formula & symmetry & system & theory & remark & result & experiment \\
\hline
full-Heusler Ba$_{2}$AuSb & - & - & PET-OMAD-S (machine-learned potential) & - & formation energy from the elements -0.88 eV/atom & - \\
Zr$_{4}$N & Pm$\bar{3}$m & - & HSE06 hybrid DFT & doubtful: it includes the strain energy of another functional's geometry & formation energy from the elements -0.77 eV/atom & - \\
La$_{2}$Y$_{2}$Ge$_{2}$O & I4/mmm & - & SevenNet-l3i5 (machine-learned potential) & - & stiffness matrix element C44 18.03 GPa; Voigt-Reuss-Hill Poisson ratio ν$_{VRH}$ 0.355; polycrystalline longitudinal sound velocity 4.497 km s⁻¹; v$_{t}$ (polycrystal) 2.130 km s⁻¹; elastic-constant Debye temperature T$_{D}$ 245.7 K & - \\
Sr$_{2}$Mg$_{2}$HfScAu$_{4}$ & C222 & on the lattice of Sr2Mg2HfScPt4 & HISS+SOC & - & mean density of states in a window of roughly ±0.2 eV centred on E$_{F}$ 0.664 states/eV per atom & - \\
Ag$_{2}$O$_{3}$ (disilver trioxide) & Fdd2 & - & SevenNet-0 (machine-learned potential) & - & V/N 13.7 Å³/atom & volume 12.36 Å³/atom (diffraction) \\
Be$_{2}$MgHgSe$_{4}$ & I$\bar{4}$ & - & GLLB-SC & - & conduction-band effective mass 0.21 m0 & - \\
KTlGeCl5Br & Imm2 & on the lattice of RbTlGeCl5Br & rSCAN & - & computed bandgap energy 1.89 eV & - \\
KSnF$_{3}$ (potassium trifluorostannate(II)) & P2$_{1}$/m & - & rev-vdW-DF2 & doubtful & harmonic mean of the directional hole effective masses 2.534 m0 & - \\
Mg$_{3}$La$_{3}$Cu$_{2}$AuZn$_{3}$ & Imm2 & - & DFT (PBEsol) & - & polycrystalline longitudinal sound velocity 3.809 km s⁻¹; v$_{t}$ (polycrystal) 1.892 km s⁻¹; elastic-constant Debye temperature T$_{D}$ 229.7 K & - \\
Ca2Pt3Zn & R-3m & - & DFT (PBEsol) & - & mean density of states in a window of roughly ±0.4 eV centred on E$_{F}$ 0.370 states/eV per atom & - \\
MgGe$_{2}$S$_{2}$Se & Immm & - & r2SCAN meta-GGA & - & conduction-band effective mass 0.19 m0 & - \\
In$_{3}$AlP$_{3}$Sb & R3m & +3.38% shear strain between [0001] and [11-20] & PET-OMat-S (machine-learned potential) & - & lowest optical-branch frequency at the BZ center (negative for an imaginary mode) 32.93 1/cm & - \\
YInSc$_{2}$Ga$_{2}$N$_{6}$ & Cm & - & HSE06 hybrid DFT & - & formation energy from the elements -0.93 eV/atom & - \\
C (carbon) & R$\bar{3}$m & +3.6% shear strain between [1-100] and [0001] & rVV10 & doubtful: the k-mesh, or the interpolation on it, may be too coarse; without LO-TO splitting & highest optical phonon frequency at Γ 1564 1/cm & unstrained C (diamond, Fd-3m): highest zone-centre phonon 1332 cm⁻¹ (single crystal, Raman) \\
Sn$_{3}$Ge$_{6}$Si & R3m & - & DFT-LDA & doubtful: it includes the strain energy of another functional's geometry & formation energy from the elements 0.06 eV/atom & - \\
InAl$_{2}$AsBi$_{2}$ & P3m1 & - & optB86b-vdW & - & mean density of states in a window of roughly ±0.2 eV centred on E$_{F}$ 0.105 states/eV per atom & - \\